Calculated properties

compound  symmetry  case  theory  remark  result  experimental value
GaNbS2Se2  Pm, no. 6  Vac_{Ga}^× defect, 24-site supercell  optB88-vdW  -  net magnetic moment of the simulation cell (spin only) 0.998 μB; highest spin moment of any atom 0.277 μB  -
FeSeTe  Pmn2_1, no. 31  (100) facet, d_slab = 7.5 Å  MS2  doubtful  E_vac − E_VBM 5.13 eV  -
InO3Sc  R-3, no. 148  (0001) facet, d_slab = 14.3 Å  DFT (r2SCAN)  -  computed smallest valence-to-conduction band gap at the same k-point 3.453 eV  -
KMgSb  P4/nmm, no. 129  -  DFT-PBE  -  lattice parameter along the a axis 4.842 Å; lattice constant c 8.342 Å; crystal density 3.145 g/cc; average nearest-neighbor distance ⟨dNN⟩ 3.178 Å; shortest interatomic distance 2.944 Å  a = 4.812, c = 8.202 Å
ordered Ge1.5Si1.5N4  P-6, no. 174  Vac_{Si}^× defect, 28-atom cell, μi = μi(pure element)  MACE-MPA-0 (machine-learned potential)  -  E_f 11.43 eV  -
ordered W0.5Mo0.5Te2  Pm, no. 6  2D form, number of layers: 1  DFT (LDA)  doubtful: it includes the strain energy of another functional's geometry  enthalpy of formation -0.15 eV per atom  -
GeO2  P6_422, no. 181  -  DFT-PBEsol  doubtful  average nearest-neighbor distance ⟨dNN⟩ 1.754 Å; lattice constant c 5.941 Å; average distance between Ge and its 4 nearest neighbours 1.754 Å  -
BeP2Sn  I-42d, no. 122  -  PET-MAD-S 1.6 (machine-learned potential)  -  bulk modulus 74 GPa  -
LaY7O8H8  P4mm  -  DFT-PBE  -  enthalpy of formation -2.27 eV per atom  -
ordered BeSe0.25S0.75  P-43m, no. 215  -  DFT-PBE  -  computed band gap 2.66 eV  -
LaMnSi2  Cmcm, no. 63  -  DFT-PBEsol  -  mean density of states in a window of roughly ±0.4 eV centred on EF 0.532 states/eV per atom; spin polarization around the Fermi energy -23.66 %; highest spin moment of any atom 1.766 μB  ordered moment 2.07 μB (TbFeSi2 type, for Mn, neutron diffraction)
cubic Cl2Sr  -  Se_{Cl} defect, x_Se = 6.25%  DFT (r2SCAN)  -  lattice parameter along the a axis 7.026 Å; average nearest-neighbor distance at the 4-coordinate dopant site 3.102 Å; atomic volume change ΔΩ/Ω0 1.382 %  -
SSb2Te2  P1, no. 1  Te_{S}^× defect (site 1 of 3), 30-atom cell, μi = μi(pure element)  PBE+D3  -  E_f 0.13 eV  -
NiPtSi2  P4mm, no. 99  (110) facet, d_slab = 9.2 Å  DFT (LDA)  -  mean density of states in a window of roughly ±0.2 eV centred on EF 0.212 states/eV per atom  -
ordered Sn0.5Ge0.5O2  I4_1/a, no. 88  (001) facet, d_slab = 10.7 Å  CHGNet 0.3.0 (machine-learned potential)  doubtful: the cell isn't fully relaxed  surface energy per unit area 0.25 J/m²  -
Au5Ga  R32, no. 155  Vac_{Au}^× defect (next to 10 Au and 2 Ga), Ga-rich environment, 24 atoms per supercell  DFT-PBEsol  -  E_f 0.39 eV  -
K2TaNbO6  P4/mmm  -  HSE03  -  computed width of the largest electronic gap close to EF 2.737 eV; computed ε(lowest unoccupied) − ε(highest occupied) 2.737 eV  KTa0.5Nb0.5O3 (alloy): band gap 3.6 eV
SiYb  Cmcm, no. 63  (001) facet, d_slab = 7.7 Å  r²SCAN+rVV10  -  work function 3.65 eV  -
cubic O2Zr  Fm-3m, no. 225  -  DFT-PBE  -  lattice parameter along the a axis 5.118 Å  a = 5.08 Å (fluorite)
ordered Bi2Te0.25Se0.75  P3m1, no. 156  Sn_{Bi} defect (site 6 of 8), 1 in every 32 substituted  DFT (LDA)  doubtful: it includes the strain energy of another functional's geometry  substitution energy E_sub 0.39 eV  -
O3SSn4  -  2D form  DFT-PBEsol  doubtful  conduction band minimum below the vacuum level 3.48 eV  -
AlCoPt  I4mm, no. 107  (100) facet, d_slab = 6.9 Å  DFT-PBEsol  -  work function 4.78 eV  -
N2OScTa  Cmmm, no. 65  -  MACE-MPA-0+D3(BJ) (machine-learned potential)  -  atomic volume 16.1 Å3/atom  -
MgTe3Zn2  -  thin (100)-oriented layer, t_film ≈ 11 Å, surface ∥ parent {110}_cubic, outermost Te → O  DFT-PBEsol  -  computed band gap 0.00 eV  -